Calculated properties

Compound  Symmetry  System  Theory  Remark  Result  measured
NiInCa2O5  Ima2  -  PBE+U  -  lattice constant a 15.62 Å; lattice constant b 5.705 Å; lattice constant c 5.278 Å  -
beta-CuCl  -  -0.5% biaxial strain in the (0001) plane  GGA-PBE  -  calculated band gap 0.55 eV  unstrained CuCl (F-43m): band gap = 3.39 eV (2 K)
NiPtSi  P63/mmc  -  revPBE  -  lowest optical phonon at the zone centre (negative if imaginary) -76.79 cm⁻¹  -
rhombohedral CsGeBr3  R3m  -  MACE-MPA-0 (machine-learned potential)  -  elastic constant C44 7.11 GPa; Poisson's ratio (Hill average) 0.225; longitudinal speed of sound in a polycrystal 2.132 km/s; transverse speed of sound in a polycrystal 1.270 km/s; elastic Debye temperature 123.5 K  -
WMoSe2Te2  P3m1  +1.5% biaxial strain in the (0001) plane  PBE+D3(BJ)  -  lattice constant a 3.438 Å; lattice constant c 13.12 Å; density 8.569 g/cm³; mean distance to the nearest neighbour 2.610 Å; shortest distance from Mo to its first shell of neighbours 2.551 Å; longest distance from Mo to its first shell of neighbours 2.719 Å  -
NbTaK2O6  R3m  at 4 GPa  r²SCAN  doubtful  mean distance to the nearest neighbour 2.102 Å  -
Ta2ZrN3  C2/m  -  MACE-MPA-0 (machine-learned potential)  -  volume 11.4 Å³/atom  -
Cd3SSe2  P3m1  -  HSE06@PBE  -  calculated band gap 1.34 eV  -
KNa3Ga6  I4mm  +3% biaxial strain in the (001) plane, other dimensions held  LDA  doubtful  energy relative to the unstrained cell 12.73 meV/atom  -
Fe2AsI  -  2D sheet  rVV10  -  calculated band gap 0.00 eV  -
ordered Ga0.25Al0.75N  P3m1  +0.8% uniaxial strain along [0001]  LAK  -  energy relative to the unstrained cell 0.771 meV/atom; uniaxial stress, positive in tension 3.115 GPa  -
Mo3WTa2C6  Cm  -  GGA-PBE  -  shortest distance from Mo to its first shell of neighbours 2.119 Å; longest distance from Mo to its first shell of neighbours 2.333 Å  -
Sc4In3N7  C2/m  -1% uniaxial strain along [010]  SevenNet-l3i5 (machine-learned potential)  -  volume 12.2 Å³/atom  -
monoclinic Li2SO4  -  -1% uniaxial strain along [010]  GGA-PBE  -  calculated band gap 6.11 eV  -
V3AlAgO8  Cm  -  r²SCAN  -  largest spin moment on one atom 1.190 μB  -
TaWTe4  -  2D sheet  GGA-PBEsol  -  density of states within about 0.2 eV of the Fermi level 0.257 states/eV per atom  -